When thortveitite-type In2Ge2O7 (C2/m) (-1.5% biaxial strain in the (001) plane) is calculated with HSE06@PBE, the computed band gap is 3.86 eV. In the lab, unstrained In2Ge2O7 (C2/m) shows a band gap of 4.43 eV.

We ran rev-vdW-DF2 on Ge2Sc2Te5 (P-3m1) and found that its formation energy is -0.69 eV/atom.

We ran DFT (r2SCAN) on orthorhombic RuNiCoSi6 (Imm2, no. 44) and found that its density of states within about 0.2 eV of the Fermi level is 0.311 states/eV per atom.

We ran DFT (PBEsol) on tetragonal CdAg2 (I4/mmm, no. 139) (-0.75% isotropic strain within the (001) plane) and found that its density of states within about 0.2 eV of the Fermi level is 0.285 states/eV per atom, its energy relative to the unstrained cell is 0.846 meV/atom and its mean in-plane stress, positive in tension is -0.785 GPa.

When monoclinic ZrGeSi2O8 (P2/m, no. 10) is calculated with DFT (PBE), the mean electron effective mass is 0.67 m_e.

When an atomically thin sheet of ZrI2 is calculated with HSE06@PBE, the ionization energy is 4.20 eV.

When PbTiO3 (R3m) is calculated with DFT (r2SCAN), the formation energy is -2.60 eV/atom. When PbTiO3 (P4mm) is measured, the formation enthalpy is -1194 kJ/mol (298 K, Kubaschewski's thermochemical tables).

When cubic Pb4C3Ge (P-43m, no. 215) (under uniaxial strain of -1.5% in the [110] direction) is calculated with DFT (PBE), the density of states within about 0.2 eV of the Fermi level is 0.199 states/eV per atom, the energy relative to the unstrained cell is 1.492 meV/atom and the uniaxial stress, positive in tension is -1.340 GPa.

We ran PBE+D3(BJ) on cubic Tl (Fm-3m, no. 225) and found that its density of states within about 0.2 eV of the Fermi level is 0.601 states/eV per atom, its Drude plasma energy (mean over directions) is 8.944 eV and its resistivity times mean free path, ρλ (mean over directions) is 7.988 10⁻¹⁶ Ω m².

When an atomically thin sheet of GaGeTe is calculated with DFT-LDA, the electron affinity is 4.13 eV.

When monoclinic In3Ag3Li2 (Cm, no. 8) (+3% isotropic strain within the (001) plane) is calculated with DFT (PBEsol) (remark: doubtful: the k-mesh, or the interpolation on it, may be too coarse), the density of states within about 0.2 eV of the Fermi level is 0.322 states/eV per atom.

We ran PET-OMAD-S (machine-learned potential) on monoclinic TaLaBa2O6 (C2/m, no. 12) (-1% isotropic strain within the (001) plane) and found that its volume is 16.0 Å³/atom.